Computed values

Task: estimate the GLLB-SC result for IInLiP [R3m] (at 1 gigapascals).
Answer: calculated smallest direct gap 1.765 eV

Q: What does DFT (PBEsol) give for K<sub>2</sub>N<sub>2</sub>O<sub>3</sub>S<sub>3</sub> [Pm]?
A: The calculated smallest direct gap is 1.194 eV.

Q: What does HSEsol give for K<sub>2</sub>TeCl<sub>6</sub> (potassium hexachlorotellurate) [Fm-3m] (at 1 gigapascals)?
A: The calculated smallest direct gap is 3.341 eV.

Q: What does HSE06@PBE give for alpha-germanium monosulfide (+2% uniaxial deformation along [010], cell otherwise fixed)?
A: The calculated smallest direct gap is 1.956 eV.
Experiment gives unstrained GeS (Pnma) a smallest direct gap of 1.59 eV (single crystal, 295 K, photoreflectance).